Formula, Symmetry, Case, Functional, Computed band gap [eV], measured
GaAl4B3Sb8, Cm, -, LDA, 0.00, -
GeSeTe, "P-3m1, no. 164", on the lattice of PtTeSe, r²SCAN+rVV10, 0.00, -
Pb6SSeTe4, "Cm, no. 8", -3% biaxial strain in the (100) plane, HSE06, 0.90, -
ordered Sr0.5Ca0.5TiN2, "P4mm, no. 99", -, HSE12s, 2.17, -
alpha-N, Pa-3, -2.4% uniaxial strain along [110], DD-RSH-CAM, 14.87, "N2 (Pa-3): optical gap 8.5 eV (film, 6 K, VUV absorption)"
ordered Hf0.5Zr0.5SSe, "P1, no. 1", -, r2SCAN, 0.93, -
Mo3NbSe6Te2, "P3m1, no. 156", -, TM, 0.00, -
ordered Hf3.5Zr0.5CN, "Pmm2, no. 25", -, BEEF-vdW, 0.00, -
ordered Ta1.75Nb0.25C, "Pm, no. 6", -, HSEsol, 0.00, -
hcp Al, P63/mmc, +5.4% shear strain between [0001] and [11-20], r2SCAN, 0.00, "unstrained Al (Fm-3m): band gap 0 eV (a metal, no gap)"
Ag7In3, "C2/m, no. 12", -, HSE06, 0.00, -
Ag3InSe2, "R32, no. 155", -, HSE06, 0.00, -